Simulation summary

When an isolated sheet of monoclinic ordered W₀.₅Mo₀.₅Se₂ (space group C2/m) (2-layer slab) is calculated with optB88-vdW, the electron affinity (EA) is 4.02 eV.

When a sheet of NiBNBi (space group P4/nmm) (1 layer) is calculated with PBE+D3(BJ), the cleaving energy is 0.88 J/m².

We ran PBE+D3(BJ) on an isolated sheet of monoclinic PtNiO₄ (space group C2/m) (thickness 1 layer) and found that its cleaving energy is 0.38 J/m².

We ran LDA on a sheet of ScGe2SbS5 (space group P3m1) (1 layer) and found that its calculated Eg (direct) is 0.829 eV.

We ran PET-MAD-S 1.6 (machine-learned potential) on cubic Nb₃W (space group Fm3̄m) and found that its vt (polycrystal) is 1.623 km s⁻¹ and its Debye temperature from elastic constants is 210.6 K.

When rhombohedral ordered Hg₀.₈Zn₀.₂S (space group R3m) is calculated with MACE-MPA-0 (machine-learned potential), the compression modulus is 51 GPa.

When the (100) surface plane of orthorhombic AgCuS (silver copper sulfide) (space group Cmcm) (film 5.9 angstroms in thickness) is calculated with PBE, the calculated Eg (direct) is 1.690 eV. Measurements on bulk AgCuS (room-temperature orthorhombic (beta), Cmc21) find a band gap of 0.9 eV (optical diffuse reflectance).

We ran PET-OMAD-S (machine-learned potential) on trigonal TiMoC(112̄0) (space group P3m1) (film 4.5 angstroms in thickness) and found that its E_surf is 3.25 J/m².

When a sheet of Mo2Se3Te is calculated with RPBE, the electron affinity (EA) is 3.72 eV.

We ran mBJ on a neutral I vacancy in Mg2AsI (space group P3m1) (36-atom cell) and found that its calculated width of the largest electronic gap close to EF is 1.173 eV and its calculated E_gap (HOMO-LUMO) is 0.891 eV.

We ran optB88-vdW on Te-site As (As_{Te}) (next to 3 Hf) in monoclinic Hf₂ZrSe₃Te₃ (space group Cm) (11.1% As substitution) and found that its density of states N(E) averaged over approximately EF ± 0.4 eV is 0.197 states/eV per atom.

When monoclinic TiSnS₄ (space group P2/m) is calculated with PBE+D3(BJ), the mean layer spacing is 5.583 Å.

We ran LDA on ilmenite-type lithium niobate (space group R3̄) (remark: doubtful: it includes the strain energy of another functional's geometry) and found that its heat of formation is -2.89 eV per atom. When LiNbO3 (R3c) is measured, the formation enthalpy is -1338 kJ/mol.

When the (001) surface of rock-salt ZrN (space group Fm-3m) (4.6 Å film) is calculated with rev-vdW-DF2, the density of states N(E) averaged over approximately EF ± 0.2 eV is 0.492 states/eV per atom.

We ran r2SCAN on cubic Ti₃Co (space group Pm3̄m) (remark: doubtful: it includes the strain energy of another functional's geometry) and found that its ΔH_mix from the Fm3̄m end members Ti and Co is 5.601 meV per atom.

When the (110) surface of WP2 (space group C2/m) (5.8 Å film) is calculated with LDA, the density of states N(E) averaged over approximately EF ± 0.2 eV is 0.521 states/eV per atom.

We ran PBE on Au5CuSn6 (space group P-3m1) (remark: doubtful) and found that its density of states N(E) averaged over approximately EF ± 0.4 eV is 0.322 states/eV per atom.

We ran r2SCAN on a neutral vacant O site (Vac_{O}) in rhombohedral Ba₂LaTaO₆ (space group R3̄) (30-atom supercell, referenced to the pure elements) and found that its E_form is 6.77 eV.

We ran optB86b-vdW on monoclinic ordered PbSe₀.₈Te₀.₂ (space group C2/m) (remark: doubtful) and found that its hole effective mass (harmonic mean over directions) is 0.105 m_0.

When L12 FePd₃(111) (film 9.0 angstroms in thickness) is calculated with PBE, the E_surf is 1.40 J/m².

When neutral O at an interstitial site (Oᵢ) in rhombohedral ordered Hg₀.₅Zn₀.₅S (space group R3m) (28-site supercell) is calculated with r2SCAN, the maximum host-atom displacement is 0.587 Å.

When trigonal TiTaN₂(101̄0) (space group P3̄m1) (film 10.2 angstroms in thickness) is calculated with PET-OMat-S (machine-learned potential), the E_surf is 1.57 J/m².

When the (100) surface plane of scrutinyite (lead dioxide) (film 5.1 angstroms in thickness) is calculated with PBEsol, the ionization potential is 7.46 eV.

We ran LDA on the (001) surface plane of orthorhombic ZrGe (zirconium monogermanide) (space group Pnma) (film 10.8 angstroms in thickness) and found that its E_surf is 1.67 J/m².